{"compound": "2H-WSe2", "system": "+1% [1-100] uniaxial strain", "expt.": "unstrained WSe2 (2H, P63/mmc): a = 3.286 Å; unstrained WSe2 (hexagonal, P63/mmc): density 9 g/cm³", "method": "PBE+D3(BJ)", "lattice constant a [Å]": 3.304, "lattice constant c [Å]": 12.77, "density [g/cm³]": 9.459, "mean distance to the nearest neighbour [Å]": 2.536, "shortest distance from Se to its first shell of neighbours [Å]": 2.536, "longest distance from Se to its first shell of neighbours [Å]": 2.543}
{"compound": "MgCuAl4O8", "space_group": "F-43m", "method": "DFT-PBEsol", "volume [Å³/atom]": 9.5}
{"compound": "Zn5S2Te3", "space_group": "R3m", "system": "-2.25% [1-100] uniaxial strain", "method": "DFT-r2SCAN", "mean electron mass [m_e]": 0.17}
{"compound": "Al2InN3", "space_group": "Immm", "method": "PET-OMat-S+D3(BJ) (machine-learned potential)", "volume [Å³/atom]": 9.8}
{"compound": "NiClI", "system": "atomically thin sheet, under an in-plane biaxial strain of -1%", "method": "DFT-PBEsol", "remark": "doubtful", "work function [eV]": 5.81}
{"compound": "W2Mo2S3Se5", "space_group": "P3m1", "system": "+0.75% (0001) biaxial strain", "method": "PBE+D3(BJ)", "volume [Å³/atom]": 19.0}
{"compound": "Ga2AlInO6", "space_group": "R3", "method": "DFT-PBEsol", "lattice constant a [Å]": 5.069, "lattice constant c [Å]": 13.59, "density [g/cm³]": 6.215, "mean distance to the nearest neighbour [Å]": 1.932}
{"compound": "Cs2Ge2Cl3Br3", "space_group": "P-4m2", "system": "at p = 1.5 GPa", "method": "DFT-HSE06", "calculated band gap [eV]": 1.08}
{"compound": "PbSiPAs", "space_group": "R3m", "method": "rev-vdW-DF2", "volume [Å³/atom]": 23.5}
{"compound": "hcp Ir", "space_group": "P63/mmc", "expt.": "Ir (Fm-3m): volume 14.15 Å³/atom (diffraction)", "method": "GFN1-xTB (tight binding)", "volume [Å³/atom]": 15.4}
{"compound": "Zn3Au3GaSb", "space_group": "R3m", "method": "MACE-MPA-0 (machine-learned potential)", "lowest optical phonon at the zone centre (negative if imaginary) [cm⁻¹]": 12.53}
{"compound": "rhombohedral V2O3", "system": "-0.75% (0001) biaxial strain", "method": "DFT (LDA)", "net moment [μB/atom]": 0.36}
{"compound": "InAs", "expt.": "volume 27.79 Å³/atom (diffraction)", "method": "DFT (LDA)", "volume [Å³/atom]": 27.4}
{"compound": "K2CoI4", "space_group": "P21/m", "system": "+1.6% biaxial strain in the (001) plane", "method": "DFT-PBEsol", "remark": "doubtful", "hole mass (harmonic mean over directions) [m_e]": 3.077}
{"compound": "MgZn2S3", "space_group": "Pmn21", "method": "DFT-PBEsol", "density [g/cm³]": 3.429, "mean distance to the nearest neighbour [Å]": 2.339, "lattice constant a [Å]": 3.848, "lattice constant b [Å]": 11.63, "lattice constant c [Å]": 5.436, "mean distance from the Zn site to its 4 nearest neighbours [Å]": 2.331}
{"compound": "Co2Ag3Cu", "space_group": "P2/m", "system": "at p = 3 GPa", "method": "DFT-PBEsol", "volume [Å³/atom]": 13.6}